Simulation summary

According to PET-OMat-S (machine-learned potential), tantalum zirconium nitride (TaZr$_2$N$_3$) (I4/mmm) (remark: without LO-TO splitting) has a highest zone-center phonon frequency of 531 cm⁻¹.

At the revPBE level, a sheet of WSe2 (remark: without LO-TO splitting) shows a highest zone-center phonon frequency of 297 cm⁻¹.

According to PET-OMAD-S (machine-learned potential), Pb5 S5 Se2 Sn2 (R3m) (remark: without LO-TO splitting) has a highest zone-center phonon frequency of 218 cm⁻¹.

At the PET-OMat-S (machine-learned potential) level, damiaoite (PtIn$_2$) ((001) biaxial strain, ε = -2%) (remark: without LO-TO splitting) shows a highest zone-center phonon frequency of 138 cm⁻¹.

At the MACE-MPA-0 (machine-learned potential) level, tin tungsten oxide (SnWO$_5$) (Amm2) (remark: without LO-TO splitting) shows a highest zone-center phonon frequency of 838 cm⁻¹.

According to DFT (PBEsol), a 2D sheet of C (carbon) (remark: without LO-TO splitting) has a highest zone-center phonon frequency of 1581 cm⁻¹.

At the PET-OMat-S (machine-learned potential) level, LiMgPdHg intermetallic (F$\bar{4}$3m) (remark: without LO-TO splitting) shows a highest zone-center phonon frequency of 322 cm⁻¹.

According to SevenNet-l3i5 (machine-learned potential), Ni3Co3Al2 (P-6m2) (remark: without LO-TO splitting) has a highest zone-center phonon frequency of 338 cm⁻¹.

At the MACE-MPA-0 (machine-learned potential) level, indium copper oxide (In$_3$Cu$_5$O$_4$) (Cm) (remark: without LO-TO splitting) shows a highest zone-center phonon frequency of 626 cm⁻¹.

According to DFT (PBE), TiNb$_3$Li$_4$ intermetallic (Im$\bar{3}$m) ((111) biaxial strain, ε = -3%) (remark: without LO-TO splitting) has a highest zone-center phonon frequency of 532 cm⁻¹.

According to DFT (PBEsol), o-hafnium(IV) oxide (Pca2$_1$) ((010) biaxial strain, ε = +1.6%) (remark: without LO-TO splitting) has a highest zone-center phonon frequency of 731 cm⁻¹. When unstrained HfO2 (P21/c) is measured, the highest zone-centre phonon is 773 cm⁻¹ (Raman scattering).

At the DFT (PBE) level, ZnSiN$_2$ (zinc silicon nitride) (P3m1) (under 6 GPa) (remark: without LO-TO splitting) shows a highest zone-center phonon frequency of 1015 cm⁻¹.

According to PET-OMAD-S (machine-learned potential), Pb4 S1 Se3 (Pmmm) (remark: without LO-TO splitting) has a highest zone-center phonon frequency of 169 cm⁻¹.

At the PET-MAD-S 1.6 (machine-learned potential) level, fluorite-type platinum dialuminide (remark: without LO-TO splitting) shows a highest zone-center phonon frequency of 286 cm⁻¹.

At the DFT (PBEsol) level, indium gallium arsenide (In$_5$GaAs$_6$) (P$\bar{4}$m2) (remark: without LO-TO splitting) shows a highest zone-center phonon frequency of 239 cm⁻¹.

According to Stillinger-Weber (force field), zinc-blende cadmium(II) telluride (+1.6% strain applied along the [001] axis) (remark: without LO-TO splitting) has a highest zone-center phonon frequency of 169 cm⁻¹. Experimentally, unstrained CdTe (F-43m) has a highest zone-centre phonon of 141 cm⁻¹ (Raman scattering).

At the SevenNet-l3i5 (machine-learned potential) level, tungsten molybdenum oxide (WMoO$_6$) (P4/mmm) (remark: without LO-TO splitting) shows a highest zone-center phonon frequency of 930 cm⁻¹.

At the DFT (PBEsol) level, Al2 As1 P1 (R3m) (-1.5% uniaxial deformation along [1$\bar{1}$00], cell otherwise fixed) (remark: without LO-TO splitting) shows a highest zone-center phonon frequency of 423 cm⁻¹.

According to GFN1-xTB (tight binding), N8 Si5 Zr1 (Pm) (remark: without LO-TO splitting) has a highest zone-center phonon frequency of 948 cm⁻¹.

At the GFN1-xTB (tight binding) level, C6 Ge1 Si5 (P3m1) ((0001) biaxial strain, ε = -3%) (remark: without LO-TO splitting) shows a highest zone-center phonon frequency of 801 cm⁻¹.

At the DFT (PBE) level, BaTiO$_3$ (barium metatitanate) (Amm2) (remark: without LO-TO splitting) shows a highest zone-center phonon frequency of 542 cm⁻¹. Experiment gives BaTiO3 (Amm2) a highest zone-centre phonon of 532 cm⁻¹ (Raman scattering).

According to DFT (PBE), LiAg2Cd (Fm-3m) (remark: without LO-TO splitting) has a highest zone-center phonon frequency of 282 cm⁻¹.

At the PET-OMAD-S (machine-learned potential) level, B2 ZrRu (Pm-3m) (remark: without LO-TO splitting) shows a highest zone-center phonon frequency of 181 cm⁻¹.

At the PET-OMat-S (machine-learned potential) level, titanium platinum nickel silicide (Ti$_2$PtNiSi$_4$) (Pm) (remark: without LO-TO splitting) shows a highest zone-center phonon frequency of 401 cm⁻¹.